Calculated properties

crystal	space group	case	method	remark	result	measured
ordered AlP$_{0.5}$Sb$_{0.5}$	R3m, rhombohedral	-0.5% biaxial strain parallel to (0001)	DFT (LDA)	without LO-TO splitting	maximum zone-center phonon frequency (no LO-TO splitting) 422 1/cm	-
GaTaN$_2$O	C2/m, monoclinic	-	DFT-PBEsol	-	⟨d$_{NN}$⟩ (Ga site, 4-fold coordination) 1.995 Å	-
Si$_3$CGe$_2$	P3m1, trigonal	-4.5% biaxial strain in (0001), no Poisson relaxation	DFT (r2SCAN)	-	density of states within about 0.2 eV of the Fermi energy 0.199 states/eV per atom	-
CdAs$_2$O$_6$	P$\bar{3}$1m, trigonal	+0.75% biaxial strain parallel to (0001)	HSE06@PBE	-	computed E$_g$ (direct) 4.084 eV	-
Ag$_6$InSn	P4/mmm, tetragonal	-1% strain applied along the [001] axis	DFT-PBEsol	-	strain averaged over the two transverse directions 0.439 %	-
CrFeP$_2$	P$\bar{3}$m1, trigonal	-	MACE-MPA-0 (machine-learned potential)	-	V/N 12 Å³/atom	-
Mn2Fe2Ni	Fmm2	-	MEAM (force field)	-	lowest zone-centre optic mode frequency (negative when imaginary) 57.60 1/cm	-
Cu3In2AlO6	C2/m	+3% biaxial strain in the (001) plane, other dimensions held	SevenNet-0 (machine-learned potential)	-	elastic strain energy 23.91 meV atom⁻¹; average in-plane stress (tensile positive) 9.304 GPa	-
ScGaGeSiO$_7$	P1, triclinic	-3% biaxial strain in (001), no Poisson relaxation	DFT-PBEsol	-	lowest zone-centre optic mode frequency (negative when imaginary) 131.5 1/cm; mean electronic dielectric constant ε$_∞$ 3.740; long-wavelength index of refraction (isotropic average) 1.934	-
Ta$_2$O$_5$	Cmmm, orthorhombic	-	DFT-PBE	-	V/N 14 Å³/atom	Ta2O5 (Pmmm): volume 12.73 Å³/atom (diffraction)
HfNb$_3$O$_8$	Immm, orthorhombic	-	DFT (r2SCAN)	doubtful: it includes the strain energy of another functional's geometry	E$_f$ -3.0 eV atom⁻¹	-
Na$_2$Ca$_2$AsSb	P4mm, tetragonal	-	DFT-PBEsol	doubtful	electron effective mass m* 0.49 m_0	-